| formula | space group | system | lab value | functional | mean atomic volume [Å³ per atom] |
|---|---|---|---|---|---|
| tetragonal Li₄AsH | I4₁/a | - | - | PBE | 15 |
| LaFe4Sb12 | Im-3 | - | - | MACE-MPA-0 (machine-learned potential) | 22 |
| cubic WHf | Pm-3m | - | - | r2SCAN | 18 |
| orthorhombic SnS | Pnma | +1.5% biaxial strain in the (100) plane | unstrained SnS (Pnma): volume 24.54 Å³/atom (diffraction) | PET-MAD-S 1.6 (machine-learned potential) | 26 |
| HfZrW2P4 | Pmm2 | - | - | r2SCAN | 16 |
| As2O5 | Fdd2 | +2.4% biaxial strain in the (100) plane | unstrained As2O5 (P212121): volume 12.07 Å³/atom (diffraction) | PBEsol | 16 |
| cubic AlAgPtRu | P-43m | - | - | PET-OMat-S (machine-learned potential) | 15 |
| rhombohedral CaMgO₂ | R-3m | -1% biaxial strain in the (11-20) plane | - | PBEsol | 11 |
| cubic TaK₂Cl₆ | Fm-3m | +3% uniaxial strain along [110] | unstrained TaK2Cl6 (Fm-3m): volume 27.72 Å³/atom (293 K, diffraction) | PBEsol | 26 |
| tetragonal Li₂KBN₂ | I4/mmm | +1.5% biaxial strain in the (110) plane | - | LDA | 11 |
| tetragonal InSc₂YN₄ | P4mm | -2.25% biaxial strain in the (001) plane | - | PBE | 13 |
| Pt3Pd3GeSi2 | Amm2 | -1.2% biaxial strain in the (001) plane | - | PET-OMat-S (machine-learned potential) | 15 |